SnGe (R-3m), +3% biaxial strain in the (0001) plane
functional: PBEsol
volume: 30.0 Å3/atom

PdBi (R-3m)
functional: r²SCAN
remark: doubtful: it includes the strain energy of another functional's geometry
total energy with respect to the Cmc21 structure: 141.1 meV per atom

CuAgCl2 (R3m), at 1.5 GPa
functional: AM05
volume: 21.1 Å3/atom

scandium monogermanide (ScGe) (Cmcm), +1% biaxial strain in the (100) plane
functional: PBEsol
length of lattice vector a: 3.942 Å
lattice constant b: 10.11 Å
c lattice constant: 3.779 Å
mass per unit volume: 5.186 g/cm3
average nearest-neighbor distance ⟨d_NN⟩: 2.692 Å
distance from scandium to the closest atom in its first coordination shell: 2.763 Å
experiment: ScGe (Cmcm): a = 4.007, b = 10.06, c = 3.762 Å (powder, diffraction, on the paper's own axes)

HgCd3Te4 (Cm)
functional: PBEsol
volume: 34.3 Å3/atom

SnMnCaO4 (Imma)
functional: PBE
maximum site-projected spin moment: 4.434 μ_B

MnCdSb2 (P4/nmm)
functional: r²SCAN
maximum site-projected spin moment: 3.812 μ_B

Pb2ZrTiO6 (P4mm), +1.2% biaxial strain in the (110) plane
functional: PBEsol
remark: doubtful
effective mass of electrons: 0.82 m0

MoWTaP3 (Amm2), -1.2% uniaxial strain along [100]
functional: PET-MAD-S 1.6 (machine-learned potential)
volume: 14.8 Å3/atom

SrCaO2 (R-3m)
functional: LDA
remark: without LO-TO splitting
highest-frequency Γ mode without LO–TO splitting: 462 cm^-1

CuNi (P-6m2)
functional: PBEsol
volume: 10.8 Å3/atom

RhMn4Li7O12 (C2)
functional: LDA
maximum site-projected spin moment: 3.401 μ_B

InSe, sheet
functional: HSE06
calculated E_g (direct): 2.639 eV

Al4TeSeS2 (P3m1)
functional: PBE+D3(BJ)
calculated bandgap energy: 0.40 eV

strontium titanium trioxide (SrTiO3) (P6_3/mmc), +1.2% biaxial strain in the (0001) plane
functional: PET-OMAD-S (machine-learned potential)
strain energy E_s: 3.219 meV per atom
mean in-plane stress (negative in compression): 3.487 GPa

Al2GaN3 (Immm), -0.8% uniaxial strain along [100]
functional: r²SCAN
direction-averaged hole mass m_h (harmonic mean): 0.716 m0

MnNaCsH6 (F-43m)
functional: PBEsol
maximum site-projected spin moment: 3.050 μ_B

Ga2In2P3Sb (Amm2), -1.6% uniaxial strain along [100]
functional: MACE-MPA-0 (machine-learned potential)
strain energy E_s: 1.604 meV per atom
axial stress under uniaxial loading (tensile positive): -1.245 GPa

B2 AgMg (Pm-3m), at 6 GPa
functional: PBE
DOS within ~0.2 eV of E_F: 0.262 states/eV per atom
average Fermi velocity: 13.44 10⁵ m/s

LuIn2GaO6 (R3)
functional: MACE-MPA-0 (machine-learned potential)
Hill-averaged shear modulus G_H: 63.86 GPa
polycrystalline Young's modulus (Hill): 168.4 GPa
stiffness matrix element C11: 269.7 GPa
stiffness matrix element C12: 138.1 GPa
stiffness matrix element C13: 98.01 GPa
stiffness matrix element C33: 206.9 GPa

Al3InAs4 (R3m), -0.8% biaxial strain in the (0001) plane
functional: SevenNet-l3i5 (machine-learned potential)
volume: 24.9 Å3/atom

Fe5B2Si (I4/mcm), +1.5% uniaxial strain along [001], other dimensions held
functional: PBE
magnetic moment per atom: 1.13 μB per atom
experiment: Fe5B2Si (I4/mcm): net moment = 1.13 μB/atom (at 5 K, from the magnetisation in 5 T, on a polycrystal)

FeSrBaH6 (F-43m)
functional: PBE
effective mass of electrons: 1.42 m0

Ta3Co8Al (C2/m)
functional: PBEsol
E_form: -0.32 eV per atom